Calculated properties

- BaZrPb2S7 (Imma): GGA-PBE DOS within ~0.4 eV of E_F 0.320 states/eV per atom
- In8NAs4Sb3 (P3m1): LDA DOS within ~0.4 eV of E_F 0.119 states/eV per atom
- TiMoTe4 (P-3m1), -1% biaxial strain in the (0001) plane: rev-vdW-DF2 DOS within ~0.4 eV of E_F 0.453 states/eV per atom, strain energy 1.978 meV per atom, average in-plane normal stress (+ tensile, − compressive) -1.025 GPa
- VCr2O6 (Cmmm): GGA-PBE DOS within ~0.4 eV of E_F 0.360 states/eV per atom, electron spin polarization in an energy window around E_F 92.89 %, largest single-site spin moment (m_max) 2.202 μB
- NbW2Mo3S6Se6 (P-62m), +3% [0001] uniaxial strain, lateral dimensions fixed: GFN1-xTB (tight binding) DOS within ~0.4 eV of E_F 0.294 states/eV per atom, strain energy 3.429 meV per atom, uniaxial stress (tension positive) 1.878 GPa
- NiAg4 (C2/m): GGA-PBE DOS within ~0.4 eV of E_F 0.515 states/eV per atom
- ordered Ta0.5Nb0.5N (Pmm2), ordered Pmm2 structure with 17% unlike-atom pairs: LDA DOS within ~0.4 eV of E_F 0.096 states/eV per atom
- Na2FeCdAs2 (P-4m2), antiferromagnetic order between adjacent (100) planes: GGA-PBEsol (remark: doubtful) DOS within ~0.4 eV of E_F 0.657 states/eV per atom
- Ni3CdGe4O8 (Pm): optB88-vdW (remark: not the ground state) DOS within ~0.4 eV of E_F 0.344 states/eV per atom, electron spin polarization in an energy window around E_F -64.28 %, largest single-site spin moment (m_max) 1.574 μB
- Ti2Te3 (P-31c), +0.8% [0001] uniaxial strain: r²SCAN DOS within ~0.4 eV of E_F 0.744 states/eV per atom, strain energy 0.279 meV per atom, uniaxial stress (tension positive) 0.566 GPa
- BaMn4O8 (R-3m): GGA-PBEsol DOS within ~0.4 eV of E_F 0.406 states/eV per atom, electron spin polarization in an energy window around E_F -99.45 %, largest single-site spin moment (m_max) 2.381 μB
- ScMn6Ge6 (P6/mmm): GGA-PBE DOS within ~0.4 eV of E_F 0.533 states/eV per atom, electron spin polarization in an energy window around E_F 7.05 %, largest single-site spin moment (m_max) 2.056 μB [measured: ordered moment = 2.12 μB (for Mn, 1.5 K, neutron powder diffraction)]
- TaPt3Se8 (P2/m), +2.4% (100) biaxial strain: r²SCAN (remark: doubtful: the average over energy may be far from the value at the Fermi level itself, and can even change the other way) DOS within ~0.4 eV of E_F 0.352 states/eV per atom
- CrNbS4 (Cmmm), antiferromagnetic order between adjacent (110) planes: r²SCAN DOS within ~0.4 eV of E_F 0.300 states/eV per atom, largest single-site spin moment (m_max) 2.613 μB
- WS3 (P6/mmm), at 1 GPa: GGA-PBEsol DOS within ~0.4 eV of E_F 0.520 states/eV per atom
- InAgO (C2/m): GGA-PBE DOS within ~0.4 eV of E_F 0.183 states/eV per atom
- Ta4Nb3C7 (R-3m), (0001) plane strained biaxially by +3%, remaining dimensions unchanged: GGA-PBEsol DOS within ~0.4 eV of E_F 0.352 states/eV per atom, strain energy 44.20 meV per atom, average in-plane normal stress (+ tensile, − compressive) 20.55 GPa
- TaSi5Ge6 (C2): GGA-PBEsol (remark: doubtful) DOS within ~0.4 eV of E_F 0.291 states/eV per atom
- Nb4Pb4C5Ge3 (P3m1): LDA DOS within ~0.4 eV of E_F 0.576 states/eV per atom
- HfTiV2O8 (P2), (001) plane strained biaxially by +1.6%, remaining dimensions unchanged: GGA-PBE DOS within ~0.4 eV of E_F 0.377 states/eV per atom, electron spin polarization in an energy window around E_F 98.45 %, largest single-site spin moment (m_max) 1.059 μB, average in-plane normal stress (+ tensile, − compressive) 5.720 GPa
- Al2B4N5As (P3m1): PBE+D3(BJ) DOS within ~0.4 eV of E_F 0.153 states/eV per atom
- Ta2WN3 (P3): GGA-PBEsol DOS within ~0.4 eV of E_F 0.384 states/eV per atom
- Co2Ni3Si10 (C2/m), -1% (001) biaxial strain: GGA-PBE DOS within ~0.4 eV of E_F 0.178 states/eV per atom, strain energy 2.176 meV per atom, average in-plane normal stress (+ tensile, − compressive) -2.780 GPa
- Sr4SbNbS8 (C2/m), on the lattice of Ba4SbNbS8: r²SCAN (remark: doubtful: the average over energy may be far from the value at the Fermi level itself, and can even change the other way) DOS within ~0.4 eV of E_F 0.164 states/eV per atom